DFT results

Formula  Symmetry  Method  Result  measured
IrF6  Im-3m  DFT (PBE)  density 3.24 g/cm³; energy above competing phases -517 meV/atom; cohesive energy 3.54 eV/atom  IrF6 (phase not stated): density = 4.82 g/cm³
Cu2GaSe2I  I-4m2  r2SCAN+rVV10  magnetic moment 0.00 μB per atom  -
NiF3  R-3  r2SCAN+U  formation energy -1.85 eV per atom  -
NaZn2AlS4  I-4  G0W0 from r2SCAN (with r2SCAN's spin-orbit coupling added)  calculated least direct gap by G0W0 with spin-orbit coupling 4.21 eV; calculated excess of the least direct gap over the band gap by G0W0 with spin-orbit coupling 0.00 eV  -
Ca3Co2O4Br2  Immm  r2SCAN+rVV10  density 4.49 g/cm³; cohesive energy 5.01 eV/atom; states at Fermi level 0.24 per eV per atom  -
LiW2BO8  P2  DFT (r2SCAN)  magnetic moment 0.00 μB per atom  -
RbSiF5  R32  DFT (r2SCAN)  magnetic moment 0.00 μB per atom  -
NaNi3GaO5  P2/m  DFT (r2SCAN)  formation energy -1.49 eV per atom  -
Y5Pt3Hg2Pb5  I-4m2  DFT (r2SCAN)  density 10.39 g/cm³; energy above competing phases -12 meV/atom; cohesive energy 4.34 eV/atom; states at Fermi level 0.28 per eV per atom  -
Ba2TaO3N  Immm  DFT (r2SCAN)  electronic permittivity by r2SCAN 5.59  -
Tl3SrInTe3  Fmm2  r2SCAN+rVV10  density 7.60 g/cm³; cohesive energy 3.13 eV/atom  -
Rb4MgI6  Im-3m  r2SCAN+rVV10  magnetic moment 0.00 μB per atom  -
NaAlSe2  I-42d  hybrid DFT (HSE06)  calculated least direct gap 3.68 eV  -
AgVF7  C2/m  r2SCAN+U  largest atomic moment 0.35 μB; magnetisation 0.00 T; lead of parallel spins over the best other order -28 meV per magnetic atom  -
LaRh3B  Pm-3m  DFT (r2SCAN)  bulk modulus 176 GPa  -
petalite (LiAlSi4O10)  -  DFT (r2SCAN)  volume 13.4 Å³ per atom  volume = 13.37 Å³/atom (diffraction)
CuPS3  C2/m  HSEsol  volume 20.7 Å³ per atom  -
CuS  R-3m  DFT (r2SCAN)  magnetic moment 0.00 μB per atom  -
Mn3Nb6O11  P-3m1  DFT (r2SCAN)  largest atomic moment 4.13 μB; magnetisation 0.00 T; lead of parallel spins over the best other order -48 meV per magnetic atom  -
KTaSe3  Pna21  r2SCAN+rVV10  magnetic moment 0.00 μB per atom  -
YNiSi  Pnma  DFT (r2SCAN)  formation energy -0.83 eV per atom  -
Ba2NiIrO6  C2/m  r2SCAN+U  magnetic moment 0.00 μB per atom  -
Hf3Ta2O11  Pnna  hybrid DFT (HSE06)  volume 12.2 Å³ per atom  -
CaHf2O5  Cc  DFT (r2SCAN)  formation energy -3.62 eV per atom  -
SrCoS2  Cmcm  r2SCAN+rVV10  largest atomic moment 2.14 μB; magnetisation 0.00 T; lead of parallel spins over the best other order -219 meV per magnetic atom  -
NaCdCl3  R-3  DFT (r2SCAN)  electronic permittivity by r2SCAN 2.91  -
Mg2Fe(CN)6  P-31m  r2SCAN, quasi-harmonic to first order  mean linear thermal expansion at 300 K by r2SCAN 9.2 10⁻⁶/K; mean Grüneisen parameter at 300 K by r2SCAN 0.90; thermal pressure coefficient at 300 K by r2SCAN 1.91 MPa/K; thermal expansion along a at 300 K by r2SCAN 20.9 10⁻⁶/K; thermal expansion along b at 300 K by r2SCAN 20.9 10⁻⁶/K; thermal expansion along c at 300 K by r2SCAN -14.1 10⁻⁶/K  -
CsRbAu2  Fm-3m  QSGW  calculated band gap 2.32 eV  -
CaPt2P2  I4/mmm  r2SCAN+rVV10  calculated band gap 0.00 eV  -
Li5AgAs2  R3m  r2SCAN+rVV10  density 4.11 g/cm³; energy above competing phases 37 meV/atom; cohesive energy 2.82 eV/atom  -
perovskite BaZrS3  -  DFT (PBE)  calculated least direct gap 1.06 eV  band gap = 1.78 eV (powder, diffuse reflectance)
MgIrAs  P4/nmm  DFT (r2SCAN)  volume 17.1 Å³ per atom  -